[PBE] tetragonal rutile SnO2, ε_biax = -1% in the (001) plane: lowest ω_opt(Γ) (< 0 if imaginary) = 101.9 cm^-1
[PBEsol] trigonal Ce2YO3 (space group P-3m1): lowest ω_opt(Γ) (< 0 if imaginary) = 117.8 cm^-1
[MACE-MPA-0+D3(BJ) (machine-learned potential)] monoclinic Mg4TiSnO8 (space group P2/m): lowest ω_opt(Γ) (< 0 if imaginary) = -88.75 cm^-1
[PBEsol] trigonal BaSr2Ti3O9 (space group P-3m1), ε_biax = +1.5% in the (0001) plane: lowest ω_opt(Γ) (< 0 if imaginary) = -157.7 cm^-1, average high-frequency dielectric constant = 6.553, direction-averaged n(0) = 2.560
[PBEsol] tetragonal ScInN2 (space group P4/mmm), -3% [110] uniaxial strain: lowest ω_opt(Γ) (< 0 if imaginary) = 125.8 cm^-1
[PBE] tetragonal YTiSi (space group P4/nmm): lowest ω_opt(Γ) (< 0 if imaginary) = 127.0 cm^-1
[PBEsol] tetragonal CdBe4Se5 (space group I-4m2): lowest ω_opt(Γ) (< 0 if imaginary) = 48.36 cm^-1
[SevenNet-0 (machine-learned potential)] rhombohedral Li2Cd2NP (space group R3m): lowest ω_opt(Γ) (< 0 if imaginary) = 74.67 cm^-1
[rev-vdW-DF2] trigonal PtTe2 (space group P-3m1): lowest ω_opt(Γ) (< 0 if imaginary) = 104.0 cm^-1
[rigid-ion Morse (force field)] monoclinic TiSiO4 (space group P2), +3% [001] uniaxial strain: lowest ω_opt(Γ) (< 0 if imaginary) = 35.27 cm^-1
[PET-OMat-S (machine-learned potential)] L12 NbIr3: lowest ω_opt(Γ) (< 0 if imaginary) = 128.5 cm^-1
[SevenNet-l3i5 (machine-learned potential)] trigonal In2GaSb3 (space group P3m1): lowest ω_opt(Γ) (< 0 if imaginary) = 27.65 cm^-1
[PBEsol] tetragonal SiTe2 (space group I-42d): lowest ω_opt(Γ) (< 0 if imaginary) = 40.66 cm^-1
[PBE] hexagonal Li3Bi (space group P63/mmc), -1.6% [0001] uniaxial strain: lowest ω_opt(Γ) (< 0 if imaginary) = 37.65 cm^-1
[PBEsol] wolframite NiWO4, under uniaxial strain of +3% in the [100] direction, other dimensions fixed (remark: not the ground state): lowest ω_opt(Γ) (< 0 if imaginary) = 93.02 cm^-1
[LDA] orthorhombic Zn3Se2Te (space group Imm2): lowest ω_opt(Γ) (< 0 if imaginary) = 58.83 cm^-1
[PBEsol] tetragonal ZnCdTe2 (space group P-4m2): lowest ω_opt(Γ) (< 0 if imaginary) = 44.55 cm^-1
[MACE-MPA-0 (machine-learned potential)] Cu3Au-type VIr3: lowest ω_opt(Γ) (< 0 if imaginary) = 112.1 cm^-1
[GFN1-xTB (tight binding)] wurtzite AlAs (space group P63mc), keeping the GaAs lattice: lowest ω_opt(Γ) (< 0 if imaginary) = 55.40 cm^-1
[MACE-MPA-0 (machine-learned potential)] hexagonal KI (space group P63/mmc): lowest ω_opt(Γ) (< 0 if imaginary) = 42.28 cm^-1
[PBEsol] cubic PbTaSbO6 (space group F-43m): lowest ω_opt(Γ) (< 0 if imaginary) = -78.29 cm^-1, average high-frequency dielectric constant = 5.451, direction-averaged n(0) = 2.335, extraordinary minus ordinary refractive index = 0.000
[BLYP] tetragonal MgO (space group P42/mnm), keeping the ZnO lattice: lowest ω_opt(Γ) (< 0 if imaginary) = 119.9 cm^-1
[LDA] 1T-HfSe2 (space group P-3m1): lowest ω_opt(Γ) (< 0 if imaginary) = 103.3 cm^-1
[PBEsol] buetschliite (K2CaC2O6), +1.5% [1-100] uniaxial strain: lowest ω_opt(Γ) (< 0 if imaginary) = 58.01 cm^-1, average high-frequency dielectric constant = 2.610, direction-averaged n(0) = 1.615 [measured: unstrained K2CaC2O6 (R-3m): refractive index 1.605 (at 589 nm, in the basal plane)]
[CHGNet 0.3.0 (machine-learned potential)] M'-YTaO4: lowest ω_opt(Γ) (< 0 if imaginary) = 100.9 cm^-1
[MACE-MPA-0 (machine-learned potential)] rhombohedral ScTiO3 (space group R-3c): lowest ω_opt(Γ) (< 0 if imaginary) = -255.8 cm^-1
[PBE] pyrargyrite Ag3SbS3: lowest ω_opt(Γ) (< 0 if imaginary) = 14.61 cm^-1, average high-frequency dielectric constant = 8.630, direction-averaged n(0) = 2.938 [measured: refractive index 3.1 (pyrargyrite, at 589 nm)]
[r²SCAN+D4] AuBr (space group P42/ncm): lowest ω_opt(Γ) (< 0 if imaginary) = 19.76 cm^-1
[PET-MAD-S 1.6 (machine-learned potential)] tetragonal GeSiO4 (space group I-4): lowest ω_opt(Γ) (< 0 if imaginary) = 157.5 cm^-1
[MACE-MPA-0 (machine-learned potential)] magnesite (MgCO3) (space group R-3c), at 5 GPa: lowest ω_opt(Γ) (< 0 if imaginary) = 211.0 cm^-1
[PBE+D3(BJ)] HfSeS (space group P-3m1): lowest ω_opt(Γ) (< 0 if imaginary) = 17.14 cm^-1
[PBEsol] tetragonal AlZrCN (space group P4/mmm), ε_biax = +1.5% in the (001) plane: lowest ω_opt(Γ) (< 0 if imaginary) = 77.77 cm^-1